First-principles data

alpha-NiS in P63/mmc (+1.2% biaxial strain in the (0001) plane) was studied in PBEsol, where its electronic DOS in a window of about ±0.2 eV centered on the Fermi energy equals 0.634 states/eV per atom, its average band velocity magnitude at EF equals 3.648 10⁵ m/s, its E_strained − E_unstrained equals 2.720 meV per atom and its average in-plane normal stress (+ tensile, − compressive) equals 2.979 GPa. Within PET-OMAD-S (machine-learned potential), CuF in P63mc is found to have a lowest optical phonon frequency at Γ (imaginary shown as negative) of -48.87 cm^-1. In2CaAsP in P6_3mc, No. 186 was studied in PBE+D4, where its volume per atom equals 25.8 Å³ per atom. Within r²SCAN+D3(BJ), RbBSe3 in P2_1/c, No. 14 ((100) biaxial strain, ε = +1.6%) is found to have an effective mass of electrons of 1.04 mₑ. Within LDA, Si5C3Ge2 in R3m, No. 160 is found to have a ΔHf of 0.44 eV/atom. Sn8AuPd in C222, No. 21 was studied in PBEsol (remark: without LO-TO splitting), where its highest phonon wavenumber at q = 0 (without LO–TO splitting) equals 158 cm^-1. Within PBE, Ni7Pt2Fe2Mn in Pmmm, No. 47 (-1% axial strain in the [001] direction) is found to have a unit-cell parameter a of 3.661 Å, a lattice constant b of 3.677 Å, a unit-cell edge length c of 10.78 Å, a volumetric mass density of 11.07 g cm⁻³, an average nearest-neighbor distance of 2.537 Å and a minimum first-shell distance around Ni of 2.491 Å. Within r2SCAN, SnPbO3 in P4mm, No. 99 is found to have a volume per atom of 13.7 Å³ per atom. Experiment gives SnPbO3 (Fd-3m) a volume of 15.39 Å³/atom (diffraction). Within rigid-ion Morse (force field), SnGeSiO6 in P2, No. 3 is found to have a volume per atom of 18.0 Å³ per atom. SiGe in P3m1, No. 156 (+3% equibiaxial strain in (11-20), other strain components zero) was studied in MACE-MPA-0 (machine-learned potential), where its E_strained − E_unstrained equals 21.27 meV per atom and its average in-plane normal stress (+ tensile, − compressive) equals 4.834 GPa. A two-dimensional crystal of SnAsSe (cell parameters taken from GeAsSe) was studied in revPBE, where its conduction band minimum below the vacuum level equals 3.50 eV. Within PET-OMAD-S (machine-learned potential), rock-salt GaN in Fm-3m (remark: without LO-TO splitting) is found to have a highest phonon wavenumber at q = 0 (without LO–TO splitting) of 263 cm^-1. In experiments on GaN (F-43m), the highest zone-centre phonon is 552 cm⁻¹.